First-principles data

wurtzite zinc sulfide in P6_3mc, hexagonal by DFT-PBE -> frequency of the lowest Γ-point optical mode (negative values denote imaginary frequencies) 70.25 1/cm, average ε_∞ 5.869, directionally averaged long-wavelength refractive index 2.423, birefringence (n_e − n_o) 0.024 [experiment: ZnS (cubic, F-43m): electronic permittivity = 5.13; ZnS (wurtzite, P63mc): size of the birefringence = 0.004 (single crystal, at 1400 nm); ZnS (β, F-43m): refractive index = 2.4]
beta-silicon nitride, biaxially strained by -2.4% in the (0001) plane by non-SCC DFTB (tight binding) -> frequency of the lowest Γ-point optical mode (negative values denote imaginary frequencies) 106.9 1/cm
HgZnSeTe in R3m, rhombohedral by Stillinger-Weber (force field) -> frequency of the lowest Γ-point optical mode (negative values denote imaginary frequencies) 57.66 1/cm
zinc blende Si0.5Sn0.5, under uniaxial strain of +2% in the [111] direction, other dimensions fixed by GFN1-xTB (tight binding) -> frequency of the lowest Γ-point optical mode (negative values denote imaginary frequencies) 349.8 1/cm
BN in F-43m, -1% biaxial strain in the (001) plane by DFT-PBE -> frequency of the lowest Γ-point optical mode (negative values denote imaginary frequencies) 1042 1/cm, average ε_∞ 4.600, directionally averaged long-wavelength refractive index 2.145, birefringence (n_e − n_o) 0.016 [experiment: unstrained BN (F-43m): electronic permittivity = 4.5; unstrained BN (hexagonal layered (hBN), P63/mmc): size of the birefringence = 0.9 (single crystal, at 250 nm, optically negative, imaging spectroscopic ellipsometry); unstrained BN (zincblende, F-43m): refractive index = 2.117 (visible range)]
γ-tin nitride by DFT (r2SCAN) -> frequency of the lowest Γ-point optical mode (negative values denote imaginary frequencies) 106.2 1/cm
Ba2SnTiO6 in Fm-3m, +2% biaxial strain in the (001) plane, other dimensions held by PET-OMat-S+D3(BJ) (machine-learned potential) -> frequency of the lowest Γ-point optical mode (negative values denote imaginary frequencies) 112.1 1/cm
In2GaAl3N6 in P3m1, trigonal, at 10 GPa by DFT-PBE -> frequency of the lowest Γ-point optical mode (negative values denote imaginary frequencies) 53.65 1/cm
La2GaScO6 in P4/mmm, tetragonal by MACE-MPA-0 (machine-learned potential) -> frequency of the lowest Γ-point optical mode (negative values denote imaginary frequencies) -114.6 1/cm
ordered Sc0.5Ga0.5N in P-4m2, tetragonal by SevenNet-l3i5 (machine-learned potential) -> frequency of the lowest Γ-point optical mode (negative values denote imaginary frequencies) 182.5 1/cm
tetragonal lead titanate by DFT-PBEsol -> frequency of the lowest Γ-point optical mode (negative values denote imaginary frequencies) 89.32 1/cm, average ε_∞ 7.189, directionally averaged long-wavelength refractive index 2.681, birefringence (n_e − n_o) -0.109 [experiment: electronic permittivity = 7 (300 K), refractive index = 2.75 (tetragonal, at 589 nm)]
RhIrO4 in Cmmm, orthorhombic by DFT-PBEsol -> frequency of the lowest Γ-point optical mode (negative values denote imaginary frequencies) 158.3 1/cm
AlGeSiO6 in P2, monoclinic by MACE-MPA-0 (machine-learned potential) -> frequency of the lowest Γ-point optical mode (negative values denote imaginary frequencies) -35.80 1/cm
wurtzite InN in P63mc, -1% biaxial strain in the (11-20) plane by DFT-PBEsol -> frequency of the lowest Γ-point optical mode (negative values denote imaginary frequencies) 82.40 1/cm
wurtzite indium arsenide in P6_3mc, hexagonal, under biaxial strain of +2.4% in the (11-20) plane, other dimensions fixed by SevenNet-l3i5 (machine-learned potential) -> frequency of the lowest Γ-point optical mode (negative values denote imaginary frequencies) 50.28 1/cm
Ir3VO6 in R3, rhombohedral by CHGNet 0.3.0 (machine-learned potential) -> frequency of the lowest Γ-point optical mode (negative values denote imaginary frequencies) 108.6 1/cm
TiZr2NbSi8 in Pmm2, orthorhombic by MACE-MPA-0 (machine-learned potential) -> frequency of the lowest Γ-point optical mode (negative values denote imaginary frequencies) 78.67 1/cm
Cr2Pt2SnSb in R3m, rhombohedral by PET-OMat-S (machine-learned potential) (remark: not the ground state) -> frequency of the lowest Γ-point optical mode (negative values denote imaginary frequencies) 53.37 1/cm
YSc2InN4 in R-3m, rhombohedral, uniaxial [0001] strain of -1.2% by DFT-PBEsol -> frequency of the lowest Γ-point optical mode (negative values denote imaginary frequencies) 99.33 1/cm, average ε_∞ 10.14, directionally averaged long-wavelength refractive index 3.185
MnPt2Ni9 in P4/mmm, tetragonal by PET-OMat-S (machine-learned potential) -> frequency of the lowest Γ-point optical mode (negative values denote imaginary frequencies) 81.52 1/cm
ZnSO4 in F-43m, at 3 GPa by DFT-PBEsol -> frequency of the lowest Γ-point optical mode (negative values denote imaginary frequencies) -150.6 1/cm
WS2 (tungsten disulfide) in P6_3/mmc, hexagonal, biaxially strained by -2.4% in the (0001) plane by PET-MAD-S 1.6+D3(BJ) (machine-learned potential) -> frequency of the lowest Γ-point optical mode (negative values denote imaginary frequencies) 18.68 1/cm
RuNiCuAl in P4mm, tetragonal by MACE-MPA-0 (machine-learned potential) -> frequency of the lowest Γ-point optical mode (negative values denote imaginary frequencies) 135.9 1/cm
ordered Ge0.4Si0.6 in R-3m, rhombohedral by DFT-PBEsol -> frequency of the lowest Γ-point optical mode (negative values denote imaginary frequencies) 58.05 1/cm